{"compound": "CuGaO2", "space_group": "Pna21", "method": "PBEsol", "volume [Å³/atom]": 11.7, "measured": "volume 11.90 Å³/atom (293 K, diffraction)"}
{"compound": "Al3AgTi2", "space_group": "P3m1, trigonal", "method": "PBEsol", "remark": "without LO-TO splitting", "top optical phonon [cm-1]": 329}
{"compound": "AlSc2BiN4", "space_group": "Pmmm, orthorhombic", "method": "rev-vdW-DF2", "remark": "doubtful: it includes the strain energy of another functional's geometry", "energy of formation [eV/atom]": -1.04}
{"compound": "SnGe5", "space_group": "Imm2", "system": "+3% biaxial strain in the (010) plane", "method": "rSCAN", "density of states within about 0.2 eV of the Fermi level [states/eV per atom]": 0.034}
{"compound": "InAu6Mg", "space_group": "P-6m2, hexagonal", "method": "r2SCAN", "volume [Å³/atom]": 17.8}
{"compound": "AgPd4Y", "space_group": "F-43m, cubic", "method": "MS2", "energy of formation [eV/atom]": -0.54}
{"compound": "ordered Al0.5In0.5O", "space_group": "I4mm, tetragonal", "method": "HISS", "volume [Å³/atom]": 14.8}
{"compound": "YIrCoO6", "space_group": "P312", "method": "MACE-MPA-0 (machine-learned potential)", "remark": "not the ground state", "lowest optical phonon at the zone centre (negative if imaginary) [cm⁻¹]": 132.9}
{"compound": "ordered BeSiAs1.5P0.5", "space_group": "C2, monoclinic", "method": "PBEsol", "volume [Å³/atom]": 18.1}
{"compound": "ordered InP0.4As0.4Sb0.2", "space_group": "I-4m2, tetragonal", "method": "r2SCAN", "density [g/cm³]": 5.270, "mean distance to the nearest neighbour [Å]": 2.631, "lattice constant a [Å]": 4.331, "lattice constant c [Å]": 30.50, "mean distance from the In site to its 4 nearest neighbours [Å]": 2.650}
{"compound": "OsPt2", "space_group": "P-3m1", "method": "PBEsol", "phonon-limited resistivity at 300 K [μΩ cm]": 11.2}
{"compound": "SrNa2I4", "space_group": "C2/m, monoclinic", "method": "DD-r2SCANH", "computed smallest direct gap [eV]": 6.097}
{"compound": "GaPdHf", "space_group": "P-6m2, hexagonal", "method": "SG4", "volume [Å³/atom]": 16.5, "measured": "GaPdHf (P-62c): volume 16.99 Å³/atom (293 K, diffraction)"}
{"compound": "half-Heusler ScPdSb", "space_group": "F-43m", "system": "+1% biaxial strain in the (001) plane", "method": "PBEsol on HSE06 bands + SOC", "electron mobility at 300 K (mean over directions) [cm²/(V s)]": 109.7, "electron mobility at 300 K (in the strained plane, on average) [cm²/(V s)]": 143.3, "electron mobility at 300 K (normal to the strained plane) [cm²/(V s)]": 42.51, "hole mobility at 300 K (mean over directions) [cm²/(V s)]": 702.9, "hole mobility at 300 K (in the strained plane, on average) [cm²/(V s)]": 727.0, "hole mobility at 300 K (normal to the strained plane) [cm²/(V s)]": 654.8}
{"compound": "ZnMoO4 (zinc molybdenum oxide)", "space_group": "I41/a, tetragonal", "system": "at 8 GPa", "method": "B1WC", "computed smallest direct gap [eV]": 2.954, "measured": "ZnMoO4 (wolframite, P2/c) at ambient pressure: band gap 3.22 eV"}
{"compound": "AgRbCsSb", "space_group": "Ama2, orthorhombic", "system": "+3% biaxial strain in the (001) plane", "method": "evGW@r2SCAN", "computed band gap [eV]": 2.19}
{"compound": "AlCdSbSe", "space_group": "R3m, rhombohedral", "method": "CAM-B3LYP", "bulk modulus [GPa]": 55}
{"compound": "Ag4InSn3Sb4", "space_group": "Pm", "method": "AM05", "energy of formation [eV/atom]": 0.03}
{"compound": "ordered Sn0.4Si0.4Ge0.2", "space_group": "R3m, rhombohedral", "method": "r2SCAN+SOC", "energy of formation [eV/atom]": 0.12}
{"compound": "Ti2CuAs3", "space_group": "P-4m2, tetragonal", "method": "PET-OMat-S (machine-learned potential)", "energy of formation [eV/atom]": -0.54}
{"compound": "Al8P4As3Sb", "space_group": "P3m1", "method": "PBEsol", "bulk modulus [GPa]": 76}
{"compound": "AuCs2As", "space_group": "Cmcm, orthorhombic", "system": "+1.5% biaxial strain in the (001) plane", "method": "AM05", "volume [Å³/atom]": 37.2}
{"compound": "NiPtGe2", "space_group": "Pmc21, orthorhombic", "method": "r2SCAN", "phonon-limited resistivity at 300 K [μΩ cm]": 19.1}
{"compound": "CV2", "space_group": "P-3m1, trigonal", "system": "+3% uniaxial strain along [0001], other dimensions held", "method": "HSE12", "density of states within about 0.2 eV of the Fermi level [states/eV per atom]": 0.264, "mean Fermi velocity [10⁵ m/s]": 2.748, "energy relative to the unstrained cell [meV/atom]": 14.96, "uniaxial stress, positive in tension [GPa]": 13.62}
{"compound": "MgFeO2", "space_group": "P4/mmm", "method": "PBEsol", "lowest optical phonon at the zone centre (negative if imaginary) [cm⁻¹]": 204.4}
{"compound": "In4As2NP", "space_group": "Cm", "system": "at 2 GPa", "method": "PET-MAD-S 1.6 (machine-learned potential)", "volume [Å³/atom]": 23.4}
{"compound": "SnCl3", "space_group": "C2/m, monoclinic", "system": "at 2 GPa", "method": "PBEsol+D3", "remark": "doubtful: the cells may differ in a second way, such as a distortion that only some of them made, so their differences needn't come from the stated change", "volume [Å³/atom]": 25.4}
{"compound": "ordered Sn0.2Si0.8", "space_group": "I-4m2, tetragonal", "system": "on the lattice of GeSi4", "method": "LDA", "density of states within about 0.2 eV of the Fermi level [states/eV per atom]": 0.043}
{"compound": "CsCu2BiCl6", "space_group": "R-3", "system": "at 0.5 GPa", "method": "DD-RSH-CAM", "computed band gap [eV]": 5.53}
{"compound": "K3Rb3OSe2", "space_group": "Fmm2, orthorhombic", "method": "LDA", "energy of formation [eV/atom]": -1.14}
{"compound": "BiCu2LaO2Te2", "space_group": "P4mm, tetragonal", "method": "r2SCAN", "remark": "without LO-TO splitting", "top optical phonon [cm-1]": 396}
{"compound": "ordered InAs0.4Sb0.6", "space_group": "R3m, rhombohedral", "method": "r2SCAN", "lattice constant a [Å]": 4.515, "lattice constant c [Å]": 55.24, "density [g/cm³]": 5.565, "mean distance to the nearest neighbour [Å]": 2.731, "shortest distance from In to its first shell of neighbours [Å]": 2.646, "longest distance from In to its first shell of neighbours [Å]": 2.842}